Calculated properties

r²SCAN+rVV10 gives N at the C position (site 2 of 3) in trigonal SiGe$_5$C$_6$ [P31m, trigonal] (1 of 18 replaced) (remark: doubtful: it includes the strain energy of another functional's geometry) a substitution energy of 0.76 eV. PBE predicts that the trigonal Si$_2$CGe(11-20) surface [P3m1, trigonal] (7.1 Å thick film) has a surface energy of 0.76 J/m². HSE06@PBE gives the rhombohedral ZnCdSe$_2$(11-20) surface [R3m, rhombohedral] (16.8 Å thick film) an electron affinity of 4.30 eV. SCAN predicts that tetragonal Sn$_2$TiZrBa$_4$O$_{12}$ [I4/mmm, tetragonal] has an electron effective mass of 0.32 electron masses. SevenNet-0 (machine-learned potential) predicts that the (11-20) surface of MgCd3Se2Te2 [P3m1] (9.0 Å film) has a surface energy of 0.19 J/m². PBE predicts that a neutral C vacancy (site 1 of 8) in SiC4 [R3m] (40-atom cell, Si-rich) (remark: doubtful) has a formation energy of 4.06 eV. optB88-vdW gives a neutral B vacancy (site 2 of 3) in FeAl2B6 [C2/m] (27-atom cell, from the pure elements) (remark: doubtful: it includes the strain energy of another functional's geometry) a formation energy of 1.70 eV. r²SCAN predicts that Na substituting for Sr in SrB6 [Pm-3m] (1 in 8) has a lattice constant a of 4.186 Å, a mean distance from the doped site to its 24 nearest neighbours of 3.072 Å and a change in volume per atom of -0.358 %. PBEsol predicts that the monoclinic gallia(100) surface (11.9 Å thick film) has an ionization energy of 7.07 eV. PBEsol predicts that the (001) surface of B33 ZrNi [Cmcm] (8.0 Å film) has a surface energy of 2.12 J/m². PBEsol predicts that the trigonal Al$_2$AsBi(11-20) surface [P3m1, trigonal] (4.2 Å thick film) has a mean distance to the nearest neighbour of 2.489 Å, a distance between the film's outermost nuclei of 3.127 Å and a shortest distance between two atoms of 2.412 Å. MACE-MPA-0 (machine-learned potential) predicts that the orthorhombic NiCoSi$_2$(100) surface [Pmn2$_1$, orthorhombic] (7.9 Å thick film) has a surface energy of 2.05 J/m². Experimentally, Ag3KSe2 (C2/m) has a volume of 23.98 Å³/atom (diffraction). MACE-MPA-0 (machine-learned potential) gives monoclinic Ag$_3$KSe$_2$ [C2/m, monoclinic] a volume of 25.1 Å³ per atom. WC gives the (010) surface of Ta2O5 [Cmmm] (19.5 Å film) (remark: doubtful: it includes the strain energy of another functional's geometry) a surface energy of 0.79 J/m². PET-OMAD-S (machine-learned potential) predicts that monoclinic MoGeSi [P2$_1$/m, monoclinic] has a volume of 14.7 Å³ per atom. PBEsol predicts that the (11-20) surface of SnGeSeTe [R3m] (6.3 Å film) has a mean distance to the nearest neighbour of 2.637 Å, a distance between the film's outermost nuclei of 4.200 Å and a shortest distance between two atoms of 2.553 Å. LDA predicts that rhombohedral Pt$_3$Se$_4$S$_2$ [R3, rhombohedral] has a calculated band gap of 0.00 eV. PBE predicts that AlTa$_3$C$_2$ MAX phase has a density of states within about 0.4 eV of the Fermi level of 0.202 states/eV per atom. PBE+D3(BJ) predicts that Zr at the Hf position (site 4 of 5) in trigonal Hf$_5$S$_6$Se$_4$ [P3m1, trigonal] (1 of 15 replaced) has a calculated gap between filled and empty levels of 0.088 eV. PBEsol predicts that rhombohedral Ag$_4$SrAsSb [R3m, rhombohedral] has a lattice constant a of 4.594 Å and a lattice constant c of 24.48 Å. PBEsol gives Mo substituting for Al (site 3 of 3) in Al3GaO6 [R3] (1 in 12) (remark: doubtful) a largest spin moment on one atom of 2.411 μB. PBEsol gives a neutral Si self-interstitial in orthorhombic GeSi$_3$ [Pmn2$_1$, orthorhombic] (+1.5% biaxial strain in the (001) plane, 32-atom supercell) a largest shift of a host atom of 0.213 Å. LDA predicts that N substituting for O (next to 1 Ir) in Ba2IrO4 [I4/mmm] (1 in 20) has a density of states within about 0.4 eV of the Fermi level of 0.465 states/eV per atom. PET-OMat-S (machine-learned potential) gives a neutral Mo antisite on the Si site (next to 1 Mo, 5 Si and 4 W) in orthorhombic MoW$_2$Si$_6$ [Fmmm, orthorhombic] (27-atom host supercell, chemical potentials taken from the elemental phases) a formation energy of 2.58 eV.